Compound & Space group & System & observed & Method & Remark & Calculated band gap [eV] \\
\hline
InGa$_3$PSb$_2$As & Pmm2 & - & - & DFT-HSE06 & - & 0.5 \\
FeTaTeSe$_2$ & Pm & - & - & DFT-r2SCAN & not the ground state & 0.0 \\
TaTiRu$_3$Co$_3$ intermetallic & P4mm & - & - & DFT-HSE06 & - & 0.0 \\
platinum silicide PtSi$_2$ & Fm-3m & - & - & OFR2 & - & 0.0 \\
rubidium sodium sulfide Rb$_5$Na$_3$S$_4$ & Pm & - & - & r2SCANh & - & 2.8 \\
Na$_2$HPS$_4$ & Cm & - & - & DFT-HSE06 & - & 3.8 \\
MgLaCu$_2$ intermetallic & Fm-3m & - & - & HSE12s & - & 0.0 \\
AgLiHgSiSe$_4$ & I-4 & - & - & DFT-HSE06 & - & 1.5 \\
hcp argon & - & - & Ar (Fm-3m): optical gap 12.06 eV (n=1 exciton in vacuum-ultraviolet absorption) & HSE06+D3 & - & 10.2 \\
cadmium mercury telluride CdHgTe$_2$ & Pmc2$_1$ & - & - & DFT-HSE06 & - & 0.7 \\
Ta$_2$GaC MAX phase & P6$_3$/mmc & - & - & WC & - & 0.0 \\
SrYAgSSe$_2$ & Cmcm & on the lattice of BaYAgSSe2 & - & DFT-HSE06 & - & 2.5 \\
In$_2$Se$_5$S & P1 & -1% uniaxial strain along [001] & - & HSE06+D3(BJ) & - & 1.4 \\
CuC$_4$N$_3$ & Ima2 & - & - & GAM & - & 2.8 \\
BaSnV2O8 & P-3m1 & - & - & HISS+SOC & - & 5.9 \\
zircon-type LuVO4 & I41/amd & +0.8% biaxial strain in the (001) plane & unstrained LuVO4 (I41/amd): band gap 3.8 eV (single crystal) & OFR2 & - & 3.1 \\
Ba2CaCdC4O12 & Pm & - & - & RS-DDH & - & 7.2 \\
LaTaO$_4$ (lanthanum orthotantalate) & C2/c & - & - & r2SCAN+rVV10 & - & 4.6 \\
tin silicide SnSi$_3$ & P3m1 & -1% uniaxial strain along [0001] & - & GW (G₀W₀@r2SCAN) & - & 0.5 \\
gallium indium antimonide Ga$_4$InSb$_5$ & Imm2 & - & - & LAK & - & 0.5 \\
B3P2Sb & P3m1 & +1% biaxial strain in the (0001) plane, other dimensions held & - & PBE0 & - & 1.7 \\
Hf3TiN4 & Cmmm & - & - & DFT-r2SCAN & - & 0.0 \\
A15 V$_3$Ge & Pm-3n & -0.5% uniaxial strain along [001] & unstrained V3Ge (A15, Pm-3n): band gap 0 eV (a metal, no gap) & DFT-HSE06 & - & 0.0 \\
Mg8SSeTe6 & Pm, No. 6 & [010] axis strained uniaxially by +2% & - & HISS & - & 3.7 \\
Th$_2$NAsO & P3m1 & +1.5% biaxial strain in the (0001) plane, other dimensions held & - & LDA (VWN) & - & 0.8 \\
Tl$_2$At$_3$ & I4$_1$/amd & - & - & DFT (LDA) & - & 0.0 \\
CdZnTe2 & P-4m2 & - & - & HISS & - & 2.1 \\
Hf$_2$PtSe$_3$STe$_2$ & Cm & +3% biaxial strain in the (001) plane, other dimensions held & - & M05 & - & 1.6 \\
ScPtPd$_2$ intermetallic & P4/mmm & at 10 GPa & - & WC+SOC & - & 0.0 \\
La2SH4 & R-3m & - & - & DFT-HSE06 & - & 2.8 \\
Zr3Co2In3 & P-62m & - & - & DFT-HSE06 & - & 0.0 \\
TiAuIn$_2$ intermetallic & P4/mmm & - & - & rev-vdW-DF2 & - & 0.0 \\